At the r2SCAN+rVV10 level, BiCdO2Cl (P21/m) shows a magnetic moment of 0.00 μB per atom.
At the r²SCAN level, the (0001) facet of Cs2Mg2(SO4)3 (P63, no. 173) (same orientation, cut at a different position) shows a γ_surf of 0.26 J/m2.
At the LDA level, KNaMoO4 (Cmcm, no. 63) shows an E_form of -2.27 eV per atom.
At the r2SCAN+rVV10 level, BiIO6 (R3, no. 146) shows a cell volume per atom of 14.6 A^3/atom.
According to r2SCAN+rVV10, Yb3GeO (Pnma, no. 62) has a ρ_calc of 10.12 g/cm^3, a formation energy ΔEcp relative to the most competing phases of -14 meV/atom, an atomization energy per atom of 4.50 eV per atom and a DOS at the Fermi level of 0.32 per eV per atom.
At the r²SCAN level, LiSr3SbO6 (R-3c, no. 167) shows an E_form of -2.62 eV per atom.
According to our DFT code (r2SCAN), GaAs, doped with 10^19.8 cm⁻³ Zn, grown at 695 °C with anion share 0.9 has a log10 of the hole concentration in cm⁻³ of 19.80, an acceptor energy level of 0.0222 eV and a chemical potential excess over saturation of -0.209 eV.
According to our DFT code (r2SCAN), As-doped Si(001) with +1% applied strain in Sb ambient (Δμ_Sb = −0.47 eV) has a γ_surf of 0.779 J/m2, a chemical potential Δμ at clearing of -1.10 eV, a mean value of the surface stress of -0.117 N/m, a distance to the nearest phase transition of 0.62 eV and an energy change on segregation of -1.10 eV.
According to r²SCAN, rhabdophane-type NdPO4 has an E_form of -3.22 eV per atom. In the lab, NdPO4 (monazite, P21/c) shows a formation enthalpy of -1965 kJ/mol (powder, 298.15 K, high temperature drop solution calorimetry).
At the PBEsol level, the Cu/Ni3/Co1/Ni1/Re1/Zn1 stack under +2% strain shows a combined strain energy of the magnetic and cap layers of 2.02 J/m2.
At the r2SCAN+rVV10 level, the (211) surface of SrSiO3 (Pm-3m) shows a γ_surf of 0.82 J/m2.
According to PBEsol, β-Li3N (P63/mmc) has a calculated E_gap of 1.20 eV. As measured, Li3N (P6/mmm) has a band gap of 2.2 eV (300 K).
According to optB86b-vdW, Y2CI2 (R-3m, no. 166) has a ρ_calc of 5.53 g/cm^3 and a formation energy ΔEcp relative to the most competing phases of -2 meV/atom.
At the r²SCAN level, BaAuSi (P63/mmc, no. 194) shows a magnetic moment of 0.00 μB per atom.
According to r²SCAN, Co2NiGa3 (P-3m1, no. 164) has an E_form of -0.25 eV per atom.
At the PBE level, the (0001) facet of KZnSb (P63/mmc, no. 194) shows an ionization potential of 1.60 eV.
According to r²SCAN, the (10-12) facet of ZrBe2 (P6/mmm, no. 191) has a γ_surf of 2.26 J/m2.
At the r2SCAN+rVV10 level, the (11-20) facet of hexagonal antiperovskite Ba3SbN shows a γ_surf of 0.70 J/m2.
At the HSE06, with the vacuum from r2SCAN+rVV10 level, the (11-20) facet of ZnThTeO6 (P312, no. 149) shows a HSE06 ionisation potential (IP) of 8.33 eV and an electron affinity (EA) from the HSE06 hybrid functional of 3.57 eV.
According to PBE, the (101) facet of Cu3Sb4S8 (Pm, no. 6) has a γ_surf of 0.14 J/m2.
According to r²SCAN, Rb4ICl3 (Im-3m, no. 229) has an electronic contribution to the dielectric constant from r2SCAN of 2.69.
At the r²SCAN level, Ca2ErCu3 (P3m1, no. 156) shows a cell volume per atom of 25.4 A^3/atom.
According to VASP (HSE06 single points, Freysoldt), monovacancy (3-fold site) in HfO2 of thickness 4.9 nm atop SiO2 of thickness 3.3 nm has a binding energy of 0.000 eV, a memory window of 4.80 V, a log₁₀(t_ret/s) of 7.39 and a log10 of the erase time in seconds of 0.0203.
At the RPBE level, the (201) facet of Ac2MgNi2 (P4/mbm, no. 127) shows a RPBE-calculated hydrogen adsorption energy ΔE_H* of -0.32 eV.
At the PBE level, the (101) facet of RhHg2 (P4/mmm, no. 123) shows a γ_surf of 0.87 J/m2.
At the r2SCAN+rVV10 level, NaNbSeS (P63mc) shows a magnetic moment of 0.00 μB per atom.
According to PBE, CeZrReOs3 (P-3m1, no. 164) has a cell volume per atom of 17.9 A^3/atom.
According to r²SCAN, IrTe2 (P-3m1) has a magnetic moment of 0.00 μB per atom.
At the r2SCAN+rVV10 level, rock-salt CsCl (Fm-3m, no. 225) shows an E_form of -2.30 eV per atom. Experimentally, CsCl (Pm-3m) has a formation enthalpy of -442.9 kJ/mol (compiled standard enthalpy).
According to PBE, the (111) facet of L12 Cu3Au (Pm-3m, no. 221) has a γ_surf of 1.12 J/m2.
At the r²SCAN level, orthorhombic LiMgN shows a cell volume per atom of 10.3 A^3/atom.
According to r2SCAN+rVV10, the (0001) surface of Cs2PbB6O12 (R-3c) has a γ_surf of 0.25 J/m2.